Simulation summary

## rhombohedral double perovskite TaBiBa2O6
DFT-HSE06 results
calculated band gap: 3.61 eV
experiment: TaBiBa2O6 (R-3): band gap 3.2 eV (film, 40 nm, optical absorption)

## Al3Te2Se2 (C2/m)
DFT-PBEsol results
calculated band gap: 0.00 eV

## Ni5Co (P4/mmm), under biaxial strain of +1.5% in the (001) plane, other dimensions fixed
DFT-HSE06 results
calculated band gap: 0.00 eV

## In2Pd4Mg3 (P-3m1)
HSEsol results
calculated band gap: 0.00 eV

## CH5NS2 (Pc), under 4 GPa
HSEsol results
calculated band gap: 2.11 eV

## SnSi3O6 (R3), R3 order with 54% unlike pairs
DD-r2SCANH results
calculated band gap: 2.26 eV

## Mg2TaN3 (C2/c), -1.5% uniaxial strain along [010]
DD-RSH-CAM results
calculated band gap: 3.06 eV

## MnCuPO5 (P-1)
DFT-r2SCAN results
calculated band gap: 0.35 eV

## PtSi (Pnma), in the unit cell of PuSi
r2SCAN-L results
calculated band gap: 0.00 eV
experiment: unstrained PtSi (phase not stated): band gap 0 eV (metallic, no gap)

## C5FeO5 (C2/c), under biaxial strain of +2.4% in the (100) plane, other dimensions fixed
rVV10 results
calculated band gap: 3.39 eV

## B6NP4As (P3m1), under 2.5 GPa
DFT (LDA) results
calculated band gap: 0.30 eV

## AlLa4SbSe2 (P2/m)
DFT-HSE06 results
calculated band gap: 0.00 eV

## C6H5BrN2 (P-1), under 2 GPa
HSE06+D3 results
calculated band gap: 3.05 eV

## Cu4P3Te4 (P-1)
LAK results
calculated band gap: 0.76 eV

## Bi2SnMg (P4/mmm)
optB88-vdW results
calculated band gap: 0.00 eV

## Y3CoAg2 (P4/mmm)
DFT-PBEsol results
calculated band gap: 0.00 eV

## BaLaMn2S5 (P4/mmm), at 2 GPa
DFT-HSE06 results
calculated band gap: 0.00 eV

## Ti3Sc3P2As3Sb (Cm), in the unit cell of Y3Sc3P2As3Sb
HSE12s results
calculated band gap: 0.00 eV

## IrPd3Te6 (Cm)
DFT-PBEsol results
calculated band gap: 0.00 eV

## ZnFeO2 (Pmmm)
EV93 results
calculated band gap: 0.00 eV

## SO2 (Aea2), under 0.5 GPa
GW (G0W0 from r2SCAN) results
calculated band gap: 6.70 eV

## RuSn2ZrBa4O12 (R-3m)
DFT-HSE06 results
calculated band gap: 2.32 eV

## ZrO2 (Pca21), +4.5% shear strain between [010] and [100]
mBEEF results
calculated band gap: 4.47 eV
experiment: unstrained ZrO2 (phase not stated): band gap 5.8 eV (indirect)

## TiWSr2O6 (C2/m)
DFT-r2SCAN results
calculated band gap: 0.00 eV